Calculated properties

1. CuGaPCl (space group #24): DFT (PBEsol) (remark: doubtful) relative permittivity ε$_{r}$ (electronic contribution, averaged over directions) 9.279
2. SnSiS2Se2 (space group P1): DFT (PBEsol) E$_{f}$ -0.43 eV per atom
3. Mg$_{3}$SSe$_{2}$ (space group #156): PET-OMAD-S (machine-learned potential) volume per atom 24.9 A^3/atom
4. Ta3WC2 (space group P3m1), Nb substituting for Ta (site 2 of 3), 1 in 12: DFT (PBEsol) near-Fermi-level density of states (DOS, window half-width ≈ 0.4 eV) 0.322 states/eV per atom
5. NbSiC$_{2}$ (space group #186): DFT (PBEsol) cell parameter a 3.183 Å, length of lattice vector c 11.06 Å, mass density 4.964 g/cm3, avg. NN distance r$_{NN}$ 1.953 Å, smallest interatomic separation 1.917 Å
6. SrZrPd$_{2}$Sb$_{2}$ (space group #160), neutral vacant Zr site, 24-atom supercell, elemental reference states: DFT (PBEsol) ΔE$_{f}$ 3.27 eV
7. CoPtGeSi (space group Pmn21), (100) surface, 7.0 Å film: DFT (PBEsol) near-Fermi-level density of states (DOS, window half-width ≈ 0.2 eV) 0.654 states/eV per atom
8. Ba$_{2}$CdAs$_{2}$ (space group #36): DFT (r2SCAN) volume per atom 32.9 A^3/atom; vs experiment: volume 32.18 Å³/atom (150 K, diffraction)
9. YMn6Ge6 (space group P6/mmm, no. 191): DFT (PBE) mass density 7.505 g/cm3, avg. NN distance r$_{NN}$ 2.548 Å, cell parameter a 5.173 Å, length of lattice vector c 8.155 Å, mean bond length at the Ge site for 6-fold coordination 2.575 Å; vs experiment: a = 5.233, c = 8.153 Å
10. SnGeSSe (space group #26): GLLB-SC average electron effective mass 0.33 m0
11. B1 ScN, neutral interstitial C, calculated in a cell of 32 atoms: DFT-LDA near-Fermi-level density of states (DOS, window half-width ≈ 0.4 eV) 0.127 states/eV per atom
12. LuIn$_{3}$(111) slab (space group #221), 7.7 Å thick film: DFT-LDA theoretical bandgap 0.00 eV; vs experiment: bulk LuIn3 (Pm-3m): band gap 0 eV (a metal, no gap)
13. Mo5Si3 (space group P63/mcm), Nb substituting for Mo (15-fold site), 1 in 20: DFT (PBE) substitution energy -0.67 eV
14. Fe, (110)-oriented film, thickness ~14 Å, Cu replacing the outermost Fe atoms: DFT (PBEsol) avg. NN distance r$_{NN}$ 2.425 Å, thickness between the outermost atoms 11.99 Å, substituent–host nearest-neighbor distance in the film 2.463 Å
15. PtNiAl$_{2}$ (space group #31): DFT (PBE) volume per atom 14.1 A^3/atom
16. YB$_{6}$(111) slab (space group #221), 11.8 Å thick film: DFT (PBE) avg. NN distance r$_{NN}$ 1.805 Å, slab thickness d between the centres of the outermost atoms 10.16 Å, smallest interatomic separation 1.612 Å